Computed values

Calculations on CaSc4Se4I2 in P-3m1 with r2SCAN+rVV10 yield a width of the clear window above the lowest plasmon of 0.00 eV, a width of the hyperbolic range of photon energy of 0.75 eV, a chroma C* of 37, a lightness L* of 55, a redness a* of 17 and a yellowness b* of 33.
With r2SCAN with the gap of HSE06, with independent particles, we obtain for Bi₂ZrO₄S in P4/mmm, no. 123 a film's extinction coefficient k at 248 nm of 1.98 and a film's refractive index n at 248 nm of 3.33.
With HSE06, on the structure from r2SCAN, of the electrons alone, at long wavelengths, we obtain for gadolinium sesquioxide in Pnma, no. 62 a refractive index of 2.091 and a birefringence of 0.035. Measurements on Gd2O3 (Ia-3) find a refractive index of 1.82 (at 5000 nm).
With derived from AMSET without the carriers' screening of phonons (r2SCAN's bands fitted to HSE06's, with spin-orbit coupling), and from the phonons' Boltzmann equation (r2SCAN+rVV10), we obtain for HgSe₃ in C2, no. 5 (temperature: 300) a peak figure of merit with electrons at 600 K for the lattice scaled from 300 K of 0.87.
Calculations on γ-lithium metaborate with HSE06 hybrid DFT yield a calculated band gap of 9.20 eV. As measured, LiBO2 (P21/c) has an optical gap of 7.56 eV (vacuum-UV transmission cutoff).
Calculations on Li₂CuVS₄ in P222, no. 16 with HSE06 hybrid DFT yield a calculated least direct gap of 2.26 eV.
With the Boltzmann equation for a metal (r2SCAN, scaled by Ziman's formula, with PBEsol's spin-orbit correction), we obtain for CsCl-type MgHg (spin-orbit: if heavy) a phonon-limited resistivity at 77 K by Ziman's formula in r2SCAN, with any correction for spin-orbit coupling of 2.23 μΩ cm.
Calculations on Cu2MgSnS4 in I-42m with r2SCAN meta-GGA yield a formation energy of -0.73 eV/atom.
With optB86b-vdW, we obtain for HfSBr in R3m, no. 160 a volume of 23.1 Å³/atom.
With HSE06 hybrid DFT, we obtain for Zr₂TiN₄ in Pnma, no. 62 a calculated least direct gap of 1.93 eV, a calculated band gap with spin-orbit coupling of 1.89 eV, a density of 5.92 g/cm³ and an energy above competing phases of 57 meV/atom.
With r2SCAN meta-GGA, we obtain for a (101̄1) slab of Co₃RhSn₃Ge₃Te₆ in R3̄, no. 148 (treated as non-magnetic) an ionization energy of 5.07 eV.
Calculations on Cu₂In₃Sn in Fmm2, no. 42 with r2SCAN meta-GGA yield a width of the hyperbolic range of photon energy of 0.00 eV, a chroma C* of 1, a lightness L* of 92, a redness a* of -1, a yellowness b* of 0.0 and a least plasma energy over polarisations of 7.11 eV.
With r2SCAN meta-GGA, we obtain for Li₆ZnO₄ in P4₂/nmc, no. 137 a density of 2.92 g/cm³, an energy above competing phases of -10 meV/atom and a cohesive energy of 3.97 eV/atom.
With r2SCAN meta-GGA, we obtain for La₂HfTiO₇ in Ima2, no. 46 a formation energy of -3.71 eV/atom.
With an independent-particle absorption spectrum (r2SCAN+rVV10, shifted to HSE06's gap), we obtain for DyHS in P6̄m2, no. 187 (remark: 4f levels left out) a calculated height of the onset of absorption above the band gap of 0.63 eV, a birefringence at 589 nm of 0.060 and a refractive index at 589 nm of 2.76.
With r2SCAN meta-GGA, we obtain for bismuthyl fluoride in Pbcm, no. 57 a density of 9.15 g/cm³, an energy above competing phases of -26 meV/atom and a cohesive energy of 3.92 eV/atom. When BiOF (zavaritskite, P4/nmm) is measured, the density is 9.21 g/cm³ (from X-ray cell).
Calculations on LiSi7B6 in Cmce with r2SCAN meta-GGA yield a density of 2.31 g/cm³, an energy above competing phases of 58 meV/atom and a cohesive energy of 5.17 eV/atom.
With r2SCAN+rVV10, we obtain for Te₃Se in P3m1, no. 156 a net magnetic moment of 0.00 μB/atom.
With r2SCAN meta-GGA, we obtain for the (110) surface of La3Ni3Si7 in Amm2 (no spin) a work function of 3.70 eV.
Calculations on Ag₃Sn₅P₆ in I4̄3m, no. 217 (temperature: 900, bands: hse06, carriers: electrons, doping: 19) with phonons at Γ and the response to a field (r2SCAN) yield a static permittivity, as AMSET was given it of 19.4 and a polar phonon's effective energy of 15 meV.
Calculations on In₄C₆Te₅ in P3̄m1, no. 164 with r2SCAN+rVV10 yield a volume of 23.8 Å³/atom.
Calculations on Zr₅ReOs₄ in P4/mmm, no. 123 (treated as non-magnetic) with r2SCAN meta-GGA yield a formation energy of -0.56 eV/atom.
With r2SCAN+rVV10, we obtain for a (101) slab of Cu₂HgSnTe₄ in I4̄, no. 82 a surface energy of 0.47 J/m2.
Calculations on delta-tantalum(III) nitride in Fm3̄m, no. 225 with r2SCAN meta-GGA yield a share of sunlight that a flat surface absorbs of 7 %, a transmittance of daylight through a film 10 nm thick of 27 %, a plasmonic quality −ε1/ε2 at 633 nm of 4.88, a reflectance at 633 nm of 93 % and a contrast of the reflectance between polarisations at 633 nm of 0 points.